{"compound": "vacancy-ordered double perovskite Rb2SnCl6", "space_group": "Fm-3m", "method": "HSE06", "computed band gap [eV]": 3.89, "expt.": "optical gap = 4.42 eV (powder, diffuse reflectance)"}
{"compound": "NaLi2Sb", "space_group": "Fm-3m, no. 225", "method": "HSE12", "computed band gap [eV]": 1.41}
{"compound": "ordered In0.25Ga0.25Al0.5N", "space_group": "Amm2, no. 38", "method": "DD-RSH-CAM", "computed band gap [eV]": 3.43}
{"compound": "kesterite CZTS", "method": "evGW0@r²SCAN", "computed band gap [eV]": 1.02}
{"compound": "LiPd2In", "space_group": "Fm-3m, no. 225", "method": "HISS", "computed band gap [eV]": 0.00}
{"compound": "Ni2CuAl3", "space_group": "Cmmm, no. 65", "system": "at 5 GPa", "method": "HISS", "computed band gap [eV]": 0.00}
{"compound": "NiSi2", "space_group": "Fm-3m", "system": "+1% biaxial strain in the (001) plane", "method": "HSE06", "computed band gap [eV]": 0.00}
{"compound": "Ga3P2As", "space_group": "I-4m2, no. 119", "system": "-2% biaxial strain in the (001) plane", "method": "GGA-PBEsol", "computed band gap [eV]": 1.14}
{"compound": "Ag2TiInO4", "space_group": "C2/m, no. 12", "method": "HSE06", "remark": "not the ground state; doubtful", "computed band gap [eV]": 0.53}
{"compound": "delta-Sb2Te", "system": "+2% biaxial strain in the (0001) plane", "method": "r²SCAN+D3(BJ)", "computed band gap [eV]": 0.00}
{"compound": "Sr6AuN", "space_group": "C2/m, no. 12", "method": "MS-B86bl", "computed band gap [eV]": 0.00}
{"compound": "ordered Cd0.2Zn0.8S0.8Te0.2", "space_group": "R3m, no. 160", "method": "mBJ", "computed band gap [eV]": 1.30}
{"compound": "magnesium germanium nitride", "space_group": "R3m, no. 160", "system": "+2% biaxial strain in the (10-10) plane", "method": "HSE06", "computed band gap [eV]": 1.26, "expt.": "MgGeN2 (Pna21): band gap = 4.28 eV (film, optical transmittance)"}
{"compound": "Cs2OsO2F4", "space_group": "C2/m", "method": "r²SCAN", "computed band gap [eV]": 1.65}
{"compound": "Ga2AlPSb2", "space_group": "P3m1, no. 156", "system": "+1% biaxial strain in the (10-10) plane", "method": "vdW-DF3-opt2", "computed band gap [eV]": 0.00}
{"compound": "Pb3TeO4I2", "space_group": "Amm2, no. 38", "method": "CAM-B3LYP", "computed band gap [eV]": 5.15}
{"compound": "platinum disulfide", "space_group": "P63mc, no. 186", "method": "B3LYP", "computed band gap [eV]": 1.94, "expt.": "PtS2 (P-3m1): band gap = 0.95 eV (layer-type structure)"}
{"compound": "wurtzite beryllium oxide", "space_group": "P63mc, no. 186", "system": "at 2 GPa", "method": "HSE06", "computed band gap [eV]": 9.62, "expt.": "BeO (P63mc) at ambient pressure: band gap = 10.59 eV (ground-state structure, not zinc-blende)"}
{"compound": "HfTaNbC3", "space_group": "P3m1, no. 156", "system": "-1.2% biaxial strain in the (11-20) plane", "method": "TPSS", "computed band gap [eV]": 0.00}
{"compound": "MgNdPtGe2", "space_group": "I-4m2", "method": "HSE06", "computed band gap [eV]": 0.00}
{"compound": "AlB4N5", "space_group": "I-4m2", "system": "-1.5% biaxial strain in the (001) plane", "method": "HLE17", "computed band gap [eV]": 4.34}
{"compound": "Hf2Mo", "space_group": "P4/mmm, no. 123", "system": "on the lattice of Ta2Mo", "method": "HSE06", "computed band gap [eV]": 0.00}
{"compound": "BeMg3O4", "space_group": "I-42m, no. 121", "method": "HSE06", "computed band gap [eV]": 5.63}
{"compound": "ordered LiSn0.5Ge0.5Te2", "space_group": "Fmm2, no. 42", "method": "HSE06", "computed band gap [eV]": 0.40}
{"compound": "IrZn2", "space_group": "P-62m", "method": "GGA-PBEsol", "computed band gap [eV]": 0.00, "expt.": "IrZn2 (phase not stated): band gap = 0 eV (a metal, no gap)"}
{"compound": "skippenite (Bi2Se2Te)", "system": "+3.6% shear strain between [1-100] and [11-20]", "method": "DD-r²SCANH", "computed band gap [eV]": 1.13, "expt.": "unstrained Bi2Se2Te (alloy, R-3m): band gap = 0.25 eV (ARPES at 10-80 K)"}
{"compound": "RbLiZnTe2", "space_group": "P3m1, no. 156", "method": "LDA", "computed band gap [eV]": 0.48}
{"compound": "RuRh2In2Ga", "space_group": "I4/mmm, no. 139", "method": "r²SCAN", "computed band gap [eV]": 0.00}
{"compound": "ordered GaSb0.2As0.8", "space_group": "I-4, no. 82", "method": "HISS", "computed band gap [eV]": 1.66}
{"compound": "ordered Sn0.375Ge0.25Si0.375", "space_group": "P3m1, no. 156", "method": "HISS", "computed band gap [eV]": 0.00}
{"compound": "ordered AgAlS0.5Se1.5", "space_group": "C2, no. 5", "system": "+3.6% uniaxial strain along [100], other dimensions held", "method": "HSE06", "computed band gap [eV]": 2.34}
{"compound": "As4Se2S", "space_group": "R-3m, no. 166", "system": "at 1.5 GPa", "method": "HSE06+D3(BJ)", "computed band gap [eV]": 0.00}